First-principles data

TASK gives KRhS2 (space group R-3m) a mean electron effective mass of 0.57 electron masses.
r2SCAN meta-GGA gives orthorhombic BTO (space group Amm2) (+2.25% shear strain between [100] and [001]) (remark: without LO-TO splitting) a highest zone-center phonon frequency of 554 cm⁻¹. When unstrained BaTiO3 (Amm2) is measured, the highest zone-centre phonon is 532 cm⁻¹ (Raman scattering).
GGA-PBEsol predicts that tetragonal RbF₂ (space group I4/mmm) (+2% uniaxial strain along [100]) (remark: without LO-TO splitting) has a highest zone-center phonon frequency of 424 cm⁻¹.
HSE06 hybrid DFT gives monoclinic barium diphosphate (space group C2/m) (remark: doubtful) a hole mass (harmonic mean over directions) of 2.835 m_e.
r2SCAN meta-GGA predicts that orthorhombic Fr₂K₆Te₃Se (space group Fmm2) has a lowest optical phonon at the zone centre (negative if imaginary) of 24.50 cm⁻¹, a mean electronic relative permittivity of 3.334 and a long-wavelength refractive index (mean over directions) of 1.826.
rVV10 predicts that trigonal HfVS₂Te₂ (space group P3̄m1) has a volume of 23.6 Å³ per atom.
r2SCAN meta-GGA gives Cs2SrZnBi2 (space group P-4m2) a calculated band gap of 0.45 eV.
LAK gives orthorhombic Sc₂TaRu₃Si₃ (space group Amm2) a formation energy of -0.87 eV per atom.
LAK predicts that tetragonal Sc₃WRu₄ (space group P4/mmm) has a formation energy of -0.51 eV per atom.
PET-OMat-S+D3(BJ) (machine-learned potential) gives cubic CsKS (space group F4̄3m) a shear modulus (Hill average) of 5.38 GPa, a Young's modulus (Hill average) of 14.67 GPa, an elastic constant C11 of 30.71 GPa, an elastic constant C12 of 11.64 GPa, an elastic constant C44 of 3.59 GPa and a Poisson's ratio (Hill average) of 0.364.
M08-SO gives triclinic AlIn₃N₂PAs (space group P1) (-1% uniaxial strain along [001]) a calculated smallest direct gap of 2.955 eV.
DFT-LDA gives BaMgPd2In2 (space group P-3m1) a formation energy of -0.61 eV per atom.